DFT results

crystal	space group	case	experimental value	theory	result
dysprosium arsenate	I41/amd	-	-	r2SCANh	static dielectric constant 8.9
silver cyanide	R3m	-	-	an optimally tuned hybrid (PBE-based, with a spin-orbit correction)	calculated excess of the least direct gap over the band gap, by the optimally tuned hybrid 0.51 eV
CdSb2	I4122	-	-	r2SCAN+rVV10	density 6.27 g/cm³; energy above competing phases 20 meV/atom; cohesive energy 2.34 eV/atom
Er3CSe2	Immm	-	-	PBEsol	phonon-limited resistivity at 300 K 47.8 μΩ cm
Pr3SnN	Pm-3m	-	-	r²SCAN	width of the hyperbolic range of photon energy 0.00 eV; chroma C* 4; lightness L* 72; redness a* 4; yellowness b* -1; least plasma energy over polarisations 4.15 eV
ordered PbTe0.5Se0.5	R-3m	-	PbTe0.5Se0.5 (alloy, Fm-3m): band gap 0.3 eV (300 K, optical gap)	HSE06	calculated least direct gap 0.94 eV
zircon scandium vanadate	-	-	-	strained cells' stresses (r2SCAN)	longitudinal modulus, as AMSET was given it 227 GPa
Zr3ScN4	Pm-3m	-	-	r²SCAN	formation energy -2.03 eV/atom
Al3BaSi	I4mm	(112)-oriented surface	-	r²SCAN	surface energy 0.66 J/m2
Au4Pt2Ca	I4/mmm	-	-	r²SCAN	shear modulus 37 GPa; Young's modulus 102 GPa
V4Sr4O11	C2	-	-	r2SCAN, with HSE06's ε∞	static dielectric constant 17.1
chalcopyrite zinc tin arsenide	-	-	-	r2SCAN+rVV10	net magnetic moment 0.00 μB/atom